{"formula": "Sn3Ge2Se10", "sg": "P-3m1", "xc": "LDA", "formation energy per atom [eV atom⁻¹]": -0.28}
{"formula": "anti-NiAs-type NbN", "case": "uniaxial strain ε = +0.8% along [0001]", "xc": "r2SCAN", "D(E) averaged from about 0.2 eV below to about 0.2 eV above EF [states/eV per atom]": 0.181, "average vF [10⁵ m/s]": 4.322, "direction-averaged ωp [eV]": 2.947, "basal-plane Drude plasma energy ħω_p [eV]": 2.768, "c-axis Drude plasma frequency [eV]": 3.275, "ρ × λ (directional average) [10⁻¹⁶ Ω m²]": 26.73, "experiment": "NbN (Fm-3m): plasma energy = 7.17 eV (film, 295 K, Drude-Lorentz fit to published optical spectra), plasma energy = 10.6 eV (film, ellipsometry)"}
{"formula": "Hf2ZrTe3S2Se", "sg": "Cm", "xc": "HSE06+D3(BJ)", "D(E) averaged from about 0.4 eV below to about 0.4 eV above EF [states/eV per atom]": 0.132, "mixing energy relative to Hf₂ZrS₅Se and Hf₂ZrTe₅Se in the Cm structure [meV/atom]": 20.76}
{"formula": "Ti₃WC₄", "sg": "P6̄m2", "xc": "r2SCAN", "formation energy per atom [eV atom⁻¹]": -0.23}
{"formula": "AuSbO₂", "sg": "P2₁/m", "xc": "PBEsol", "cell volume per atom [Å3/atom]": 15.8}
{"formula": "SOCl₂", "sg": "P2₁/m", "case": "pressurized to 4 GPa", "xc": "r2SCAN+D3(BJ)", "remark": "without LO-TO splitting", "highest Γ-point phonon frequency [cm-1]": 1250}
{"formula": "GaV₄AgC₂", "sg": "P6̄m2", "xc": "HSE06", "D(E) averaged from about 0.2 eV below to about 0.2 eV above EF [states/eV per atom]": 0.373}
{"formula": "AlScO₂Cl₂", "sg": "Pmm2", "xc": "HSE06+D3", "lowest q = 0 optical phonon frequency ν_opt (minus sign if imaginary) [cm-1]": 72.57}
{"formula": "Ta2CrRu", "sg": "Fm-3m", "xc": "r2SCAN", "cell volume per atom [Å3/atom]": 15.2}
{"formula": "Ti₅Mg", "sg": "P6̄m2", "xc": "optB88-vdW", "cell volume per atom [Å3/atom]": 17.8}
{"formula": "SiTe", "sg": "Cmc2₁", "case": "(010) in-plane biaxial strain of -3%", "xc": "evGW@r2SCAN", "calculated E_gap [eV]": 1.06, "experiment": "unstrained SiTe (amorphous): optical gap = 1.24 eV (mobility edge to mobility edge transition, pump-probe reflectivity)"}
{"formula": "HfSeS", "sg": "P3m1", "xc": "r2SCAN+D3(BJ)", "maximum zone-centre phonon frequency ω_max of the modelled cell [cm-1]": 307.0}